compound  symmetry  system  theory  volume [Å³ per atom]  experiment
ordered Ti0.25Zr0.75O2  P2/m, #10  -  DFT (PBEsol)  12.1  -
tetragonal strontium stannate  -  -  rigid-ion Morse (force field)  13.4  SrSnO3 (Pnma): volume = 13.13 Å³/atom (diffraction)
Ni2La3  R-3, #148  -  DFT (PBEsol)  24.0  -
CsInS2  I4/mcm  -  WC  29.1  -
Al10WNb  P312, #149  (0001) biaxial strain, ε = +1%  MACE-MPA-0 (machine-learned potential)  15.6  -
AlB3N3P  Pmm2  -  GFN1-xTB (tight binding)  11.7  -
ZrSi2O6  C222  -  PET-OMat-S (machine-learned potential)  17.4  -
YbBi2O4Cl  P4/mmm  -  DFT (PBE)  17.2  volume = 16.21 Å³/atom (diffraction)